Formula; Symmetry; Case; Functional; Remark; Result; expt.
Mn3Co3Pt2Ni2; P4mm; -; DFT-PBEsol; -; "volumetric mass density 11.98 g/cm3; average nearest-neighbor distance ⟨dNN⟩ 2.457 Å; cell length a 2.799 Å; unit-cell parameter c 15.03 Å; mean Mn-site bond distance (CN = 8) 2.415 Å"; -
La₃MgS; Pmmm; -; DFT-r2SCAN; -; incompressibility 31 GPa; -
In₂Ni₄Au₃; C2/m; -; DFT-PBEsol; -; density of states within about 0.2 eV of the Fermi energy 0.521 states/eV per atom; -
InSe; I4/mmm; -3% biaxial strain in the (110) plane, other dimensions held; DFT-r2SCAN; -; "average nearest-neighbor distance ⟨dNN⟩ 2.605 Å; d_min(In–first shell) 2.605 Å; longest In–X distance (X = first-shell neighbor) 2.960 Å"; -
SnY₂Te₄; P1̄; P-1 order; WC; doubtful: it includes the strain energy of another functional's geometry; formation energy from the elements -1.1 eV/atom; -
Sn₁₃C; Imm2; -; DFT-HSE06; -; calculated energy gap 0.0 eV; -
IrNb; Pmma; -; DFT-r2SCAN; -; density of states within about 0.4 eV of the Fermi energy 0.817 states/eV per atom; -
B₇N₄P₃; I4̄m2; +3% uniaxial strain along [100]; DFT-r2SCAN; -; average volume per atom 8 Å^3/atom; -
SnSb3; I4/mmm; -; DFT-r2SCAN; -; average volume per atom 29 Å^3/atom; -
SnSrS₂; Pmc2₁; -; DFT-HSE06; -; average electron effective mass 0.12 m0; -
Sn₃VS₄Te₄; P3m1; -; r²SCAN+rVV10+SOC; -; total magnetic moment per atom 0.1 μ_B/atom; -
GaSr₃; P4/mmm; -; DFT-PBEsol; -; average volume per atom 39 Å^3/atom; -
alpha-oxygen; C2/m; started as C2/m; DFT-r2SCAN; -; maximum atom-resolved spin moment 0.829 Bohr magnetons; -
Ga₂Cr₂Y; I4/mmm; -; PBEsol+DMFT; -; "largest screened d-shell local moment in the paramagnetic phase 3.915 Bohr magnetons; largest instantaneous d-electron local moment 4.084 Bohr magnetons"; -
orthorhombic CsPbBr3; Pnma; +1% uniaxial strain along [001]; DFT-r2SCAN; -; "longest Pb–X distance (X = first-shell neighbor) 3.248 Å; strain averaged over the two transverse directions -0.271 %"; -
Ba2SiS4; Ama2; -; DFT-r2SCAN; -; formation energy from the elements -1.8 eV/atom; -
ordered HfS₀.₅Se₀.₅Te; Pmm2; -; DFT-PBEsol; -; "volumetric mass density 7.295 g/cm3; average nearest-neighbor distance ⟨dNN⟩ 2.611 Å; cell length a 3.650 Å; cell length b 12.20 Å; unit-cell parameter c 7.390 Å; d_avg (Hf site to first-shell neighbours) 2.632 Å"; -
NaHgSe; C2/m; +2% uniaxial strain along [001], other dimensions held; DFT-r2SCAN; -; calculated smallest direct gap 1.683 eV; -
carbon ditelluride (CTe₂); Pbcn; -; HSE06+D3; doubtful; average electron effective mass 0.74 m0; -
V₂MgCaO₇; C2; -; PET-OMAD-S (machine-learned potential); -; softest optical mode frequency at q = 0 (negative if unstable) 87.01 1/cm; -
α-Ti; P63/mmc; +6.75% shear strain between [0001] and [11-20]; DFT-HSE06; -; avg. Fermi velocity vF 4.514 10⁵ m/s; -
Ca3Mg3In2Ga; P-62m; -; DFT-PBEsol; -; softest optical mode frequency at q = 0 (negative if unstable) 82.10 1/cm; -
sulfur dioxide (SO₂); Aea2; at 2 GPa; HSE06+D3; -; average electron effective mass 2.02 m0; -
strontium chloride (SrCl₂); P6₃/mmc; -; DFT (LDA); -; average volume per atom 23 Å^3/atom; SrCl2 (Fm-3m): volume 28.30 Å³/atom (diffraction)